First-principles data

## CrCuGa2Ir2Ti2 [P-4m2, #115], uniaxial [100] strain of +1%
r²SCAN results
density of states within about 0.2 eV of the Fermi level: 0.414 states/eV per atom
spin polarisation near the Fermi level: -24.69 %
largest spin moment on one atom: 2.046 μB

## Al2MgO6Zr [P-3m1, #164]
rigid-ion Morse (force field) results
volume: 10.6 Å³ per atom

## H3IPb2 [P-3m1, #164]
RPA@r2SCAN results
formation energy: 0.17 eV per atom

## B19 AuTi [Pmma, #51]
r²SCAN results
volume: 16.9 Å³ per atom
experimental value: AuTi (Pm-3m): volume 17.23 Å³/atom (diffraction)